Calculated properties

formula  space group  functional  volume [Å³/atom]  observed
NiCr₂Te₄  #227  r²SCAN  24.3  -
monoclinic NbTe₂  #12  vdW-DF3-opt2  26.0  volume 26.20 Å³/atom (diffraction)
TlCuHfSe3  Cmcm  r²SCAN  23.8  -
Zr₄Rh₂N  #227  r²SCAN  17.0  -
GaCrO3  C2/m  r²SCAN  10.5  -
takedaite (Ca₃(BO₃)₂)  -  r2SCANh  11.4  volume 11.59 Å³/atom (diffraction)
anti-CdI2-type Ti₂O  -  r²SCAN  12.1  -
Ca₃LaSi₈  #115  r²SCAN  20.9  -
Li₈As₂Te  #71  r²SCAN  16.5  -
Heusler Fe₂TiGa  -  r²SCAN  13.2  volume 12.54 Å³/atom (diffraction)
AgIn5S8  F-43m  HSE  23.0  -
Ta4CoAs  I422  r2SCAN+rVV10  15.8  -